First-principles data

With DFT (LDA), we obtain for cubic perovskite calcium zirconate an atomic volume of 13.5 A^3/atom. When it is measured, the volume is 12.99 Å³/atom (diffraction).

With PET-OMAD-S (machine-learned potential), we obtain for zircon-type hafnium silicate (at 5 GPa) an atomic volume of 10.5 A^3/atom. Experiment gives HfSiO4 (I41/amd) at ambient pressure a volume of 10.73 Å³/atom (diffraction).

Calculations on NiTaP2 (P63/mmc) with vdW-DF2 yield an atomic volume of 15.4 A^3/atom.

With DFT-PBEsol, we obtain for La2ScSn2 (Immm, orthorhombic) an atomic volume of 29.5 A^3/atom.

With PET-OMat-S+D3(BJ) (machine-learned potential), we obtain for zinc silicon nitride (R-3m, rhombohedral) an atomic volume of 8.6 A^3/atom.

Calculations on ZrPtGe (P-62m) with MACE-MPA-0 (machine-learned potential) yield an atomic volume of 17.5 A^3/atom. As measured, ZrPtGe (Pnma) has a volume of 16.91 Å³/atom (295 K, diffraction).

With DFT-PBEsol, we obtain for Ca2MgO3 (P-3m1, trigonal) an atomic volume of 12.1 A^3/atom.

With PET-OMat-S (machine-learned potential), we obtain for Hg2GeO4 (Fddd, orthorhombic) an atomic volume of 15.9 A^3/atom. In the lab, it shows a volume of 14.35 Å³/atom (diffraction).

Calculations on tetragonal scheelite BiVO4 (I41/a) with DFT-HSE06 yield an atomic volume of 12.7 A^3/atom. In the lab, BiVO4 (Pbcn) shows a volume of 13.44 Å³/atom (diffraction).

Calculations on RbSr2TaO5 (Immm, orthorhombic) with DFT-PBEsol yield an atomic volume of 15.9 A^3/atom.

Calculations on W2C3 (P63/mmc, hexagonal) with HSE06+D3(BJ) yield an atomic volume of 9.2 A^3/atom.

Calculations on Sr2PtAl (R3m, rhombohedral) (+2% uniaxial strain along [11-20]) with DFT-HSE06 yield an atomic volume of 34.5 A^3/atom.

With DFT-PBEsol, we obtain for HfNb2C2N (P3m1, trigonal) an atomic volume of 11.2 A^3/atom.

Calculations on SrAl4O7 (C2/c) (-1% uniaxial strain along [010]) with DFT-r2SCAN yield an atomic volume of 13.0 A^3/atom. Measurements on unstrained SrAl4O7 (C2/c) find a volume of 13.03 Å³/atom (diffraction).

Calculations on tetragonal lead titanate (-1.2% uniaxial strain along [100]) with SevenNet-0 (machine-learned potential) yield an atomic volume of 14.3 A^3/atom. Experimentally, unstrained PbTiO3 (P4mm) has a volume of 12.63 Å³/atom (diffraction).

With DFT-r2SCAN, we obtain for LiBSe2 (I-42d) (at 4.5 GPa) an atomic volume of 16.6 A^3/atom.